DFT results

Crystal  Space group  System  expt.  Theory  Remark  Result
Zn2TeSe  Pmc21  -  -  Stillinger-Weber (force field)  -  cell volume per atom 25.6 Å^3/atom
hexagonal Ti5Sn3  P6_3/mcm  -  -  HSE12s  -  D(E) averaged from about 0.4 eV below to about 0.4 eV above E_F 0.530 states/eV per atom
Ni5GeSi  P4/mmm  Bi substituting for Ge, 1 in 4  -  DFT-PBEsol  -  D(E) averaged from about 0.4 eV below to about 0.4 eV above E_F 0.406 states/eV per atom
orthorhombic SrAg4Ge2  Cmmm  -  -  DFT-PBEsol  -  Debye characteristic temperature from elastic data 244.0 K
orthorhombic CaV2O5  Pmmn  -  -  DFT-r2SCAN  -  largest on-site spin moment 0.979 μ_B
orthorhombic GaAl4N5  Immm  -  -  DFT-r2SCAN  -  direction-averaged hole mass m_h (harmonic mean) 0.664 mₑ
Hf4AuZnC2  P-6m2  -  -  PET-OMAD-S (machine-learned potential)  without LO-TO splitting  highest phonon wavenumber at q = 0 (without LO–TO splitting) 587 cm-1
YbHg2  P6/mmm  -  YbHg2 (P-3m1): volume 24.45 Å³/atom (diffraction)  DFT-r2SCAN  -  cell volume per atom 24.2 Å^3/atom
monoclinic CaZnAs  C2/m  (110) surface, 11.6 Å thin film  -  SG4  doubtful: it includes the strain energy of another functional's geometry  surface formation energy 1.06 J/m^2
Cd8S3Se3Te2  Pm  neutral S-on-Te antisite (site 2 of 2), 32-atom cell  -  r2SCANh  -  calculated widest DOS gap near the Fermi level E_F 1.493 eV; calculated E_gap (HOMO-LUMO) 1.493 eV
ZrTiGeSi3  C2  (100) surface, 6.5 Å film  -  r2SCAN+rVV10  doubtful: it includes the strain energy of another functional's geometry  surface formation energy 1.86 J/m^2
orthorhombic HfRhAs  Pnma  (010) surface, 7.8 Å thin film  -  DFT-PBEsol  -  D(E) averaged from about 0.2 eV below to about 0.2 eV above E_F 0.554 states/eV per atom
tetragonal WMo4Rh5  P4/mmm  Rh-site Pd (site 3 of 3), 20% Pd-doped  -  optB86b-vdW  -  D(E) averaged from about 0.4 eV below to about 0.4 eV above E_F 0.710 states/eV per atom
MgHgS2  Cm  (010) surface, 8.2 Å film  -  DFT-HSE06  -  ionization energy 6.70 eV
Ti2V4W3  P-3m1  (10-11) surface, 10.2 Å film  -  DFT-HSE06  -  D(E) averaged from about 0.2 eV below to about 0.2 eV above E_F 0.448 states/eV per atom; degree of spin polarisation around E_F -24.97 %; largest on-site spin moment 2.376 μ_B
tetragonal Sc3GeN  P4/mbm  (100) surface, 12.2 Å thin film  -  DFT-PBEsol  -  D(E) averaged from about 0.2 eV below to about 0.2 eV above E_F 0.961 states/eV per atom
wurtzstannite Cu2MnGeS4  -  -  ordered moment 4.3 μB (for Mn, neutron diffraction)  r2SCAN-L  -  largest on-site spin moment 4.259 μ_B
monoclinic TiBi4  C2/c  -  -  PET-MAD-S 1.6 (machine-learned potential)  -  lowest zone-center optical phonon frequency (negative if imaginary) 30.02 cm-1
orthorhombic YIrZn  Cmcm  -  -  HSE12s  -  D(E) averaged from about 0.4 eV below to about 0.4 eV above E_F 0.395 states/eV per atom
Cu2SiSeTe2  Cmc21  -  -  DFT-r2SCAN  -  lattice parameter a 12.33 Å; b lattice parameter 7.024 Å; unit-cell edge length c 6.693 Å; crystal density 5.609 g cm⁻³; average nearest-neighbor distance 2.431 Å; minimum atomic pair distance r_min 2.376 Å
corundum-type In2O3  -  In-site Sc, 1 in every 16 substituted  undoped In2O3 (corundum (α), R-3c): optical gap 3.7 eV  DFT-r2SCAN  -  calculated widest DOS gap near the Fermi level E_F 2.043 eV; calculated E_gap (HOMO-LUMO) 2.043 eV
MnCr2GeS6  R3  neutral H interstitial, 30-atom cell, from the pure elements  -  SCAN+rVV10  doubtful: it includes the strain energy of another functional's geometry  formation energy 0.26 eV
tetragonal CaMg4Ag2  P4_2/mnm  neutral vacant Ca site, 28-atom host supercell, chemical potentials taken from the elemental phases  -  AM05  doubtful: it includes the strain energy of another functional's geometry  formation energy 2.98 eV
tetragonal CrHfCN  P4/mmm  C-site P, 1 in every 8 substituted  -  DFT-PBEsol  -  ΔE_sub 1.18 eV